Calculations on MgPb2SSe2 in Cmc21 with PET-MAD-S 1.6 (machine-learned potential) yield a formation energy from the elements of -0.93 eV per atom.
Calculations on MgPt2Ga in I4/mmm with TPSS yield an atomic volume of 15.1 Å^3/atom.
Calculations on RbSnSb in R3m with DFT (PBEsol) yield a formation energy from the elements of -0.33 eV per atom.
Calculations on H4SnNCl3 in R3 with HSE06 hybrid DFT yield a mass density of 2.139 g/cm3, an average nearest-neighbor distance ⟨dNN⟩ of 1.604 angstrom, a lattice parameter a of 7.436 angstrom, a lattice constant c of 11.82 angstrom and a first-shell ⟨d⟩ at the Cl site of 2.246 angstrom.
Calculations on ZrPt5As in P4/mmm with r2SCAN meta-GGA yield a N(E) within ~0.2 eV of EF of 0.357 states/eV per atom.
With r2SCAN meta-GGA, we obtain for Ge in Cmcm an atomic volume of 24.6 Å^3/atom. When Ge (Fd-3m) is measured, the volume is 22.63 Å³/atom (298 K, diffraction).
Calculations on PdSe in P42/mmc with r2SCAN meta-GGA yield a N(E) within ~0.2 eV of EF of 0.310 states/eV per atom and a mean magnitude of the group velocity on the Fermi surface of 2.306 10⁵ m/s.
Calculations on Cs2MgI2Cl2 in I4/mmm (-1.5% uniaxial strain along [100]) with SCAN+rVV10 yield an atomic volume of 35.9 Å^3/atom.
Calculations on In6AlN7 in I-4m2 with DFT (PBEsol) yield a lowest zone-center optical phonon frequency (negative if imaginary) of 62.62 cm-1, an average κL at 300 K of 58.09 W/mK, a lattice thermal conductivity perpendicular to the c axis at 300 K of 69.29 W/mK and a mean κ_lat of the monoisotopic crystal at T = 300 K of 58.51 W/mK.
Calculations on GdGaO3 in R-3c with DFT (PBEsol) (remark: without LO-TO splitting) yield a highest optical phonon frequency at Γ of 704 cm-1.
Calculations on AgSnF6 in P-1 (+3% biaxial strain in the (001) plane) with PET-OMAD-S (machine-learned potential) yield a lowest zone-center optical phonon frequency (negative if imaginary) of 66.28 cm-1.
With DFT (PBEsol), we obtain for Ru5Pt in P-62m a N(E) within ~0.2 eV of EF of 0.868 states/eV per atom, a VRH shear modulus G of 182.4 GPa, a Young's modulus (Voigt–Reuss–Hill average) of 464.2 GPa, an elastic constant C11 of 604.5 GPa, an elastic constant C12 of 208.7 GPa and an elastic constant C13 of 187.5 GPa.
With DFT (PBEsol), we obtain for Y4Se3STe2 in C2 a mean high-frequency relative permittivity of 7.946 and a long-wavelength index of refraction (isotropic average) of 2.819.
Calculations on SrAgIn in Imm2 (-0.75% biaxial strain in the (001) plane) with HSE06 hybrid DFT yield a N(E) within ~0.2 eV of EF of 0.450 states/eV per atom, an energy relative to the unstrained structure of 0.754 meV atom⁻¹ and an average in-plane stress (tensile positive) of -0.498 GPa.
With r2SCAN meta-GGA, we obtain for ZnHgC4N4Se3S in P1 a calculated Eg^dir of 2.943 eV.
With HSE06+D3(BJ), we obtain for HfSnPtSe6 in R3 (+1.2% biaxial strain in the (0001) plane) a calculated Eg^dir of 1.580 eV, an energy relative to the unstrained structure of 2.566 meV atom⁻¹ and an average in-plane stress (tensile positive) of 1.455 GPa.
Calculations on Ag2HgSiSeTe3 in Cm with DFT-LDA yield an atomic volume of 28.6 Å^3/atom.
Calculations on beta-Mg3As2 with HSE06 hybrid DFT yield an atomic volume of 21.1 Å^3/atom. When Mg3As2 (Pn-3m) is measured, the volume is 22.70 Å³/atom (diffraction).
With PET-MAD-S 1.6 (machine-learned potential), we obtain for Fr2AsOCl4F in I4mm (-2.4% uniaxial strain along [001]) an atomic volume of 27.4 Å^3/atom.
With PET-OMAD-S (machine-learned potential), we obtain for GaAlTe3 in R32 an elastic constant C44 of 8.21 GPa, a ν (Hill average) of 0.385, a polycrystalline P-wave velocity of 3.542 km/s, a polycrystalline transverse sound velocity of 1.531 km/s and a θD from elastic constants of 171.9 K.
With MACE-MPA-0 (machine-learned potential), we obtain for Ta3NbAs4Se4 in Pm (remark: doubtful: it relaxed to a cell whose proportions differ from the given one's by over 8%) a lowest zone-center optical phonon frequency (negative if imaginary) of 56.66 cm-1.
Calculations on TiPt2Se5Te in Cm with HSE06+D3(BJ) yield an atomic volume of 21.6 Å^3/atom.
Calculations on CsRbLi4I6 in C2/m with SOGGA yield a mh* (harmonic average over directions) of 0.732 m_0.
Calculations on HfGe2Si3N8 in R-3m with PET-OMat-S+D3(BJ) (machine-learned potential) yield a VRH shear modulus G of 170.2 GPa, a Young's modulus (Voigt–Reuss–Hill average) of 411.4 GPa, an elastic constant C11 of 497.6 GPa, an elastic constant C12 of 116.8 GPa, an elastic constant C13 of 101.7 GPa and an elastic constant C33 of 480.0 GPa.
Calculations on Ruddlesden–Popper K2SrTa2O7 (at 3 GPa) with DFT (PBEsol) yield an atomic volume of 13.9 Å^3/atom. When K2SrTa2O7 (I4/mmm) at ambient pressure is measured, the volume is 14.42 Å³/atom (diffraction).
Calculations on LaCoNiAs2 in I-4m2 (-3% uniaxial strain along [001]) with MACE-MPA-0 (machine-learned potential) yield a lowest zone-center optical phonon frequency (negative if imaginary) of -27.40 cm-1.
Calculations on Li3PS4 in I-42m with MS0 yield a formation energy from the elements of -1.08 eV per atom.
Calculations on Co2NiGa in F-43m with HSE06 hybrid DFT yield a calculated energy band gap of 0.00 eV.
With DFT-LDA, we obtain for ZrGe2O6 in P-31m (remark: doubtful) a CBM effective mass of 0.78 m_0.
With DFT (PBEsol), we obtain for Si4GeC3 in P-43m (-0.8% biaxial strain in the (001) plane) an atomic volume of 12.5 Å^3/atom.
With TASK, we obtain for Al2SSe2 in Imm2 a mh* (harmonic average over directions) of 1.333 m_0.
Calculations on InHBrI in R3m with rVV10 yield a calculated energy band gap of 0.00 eV.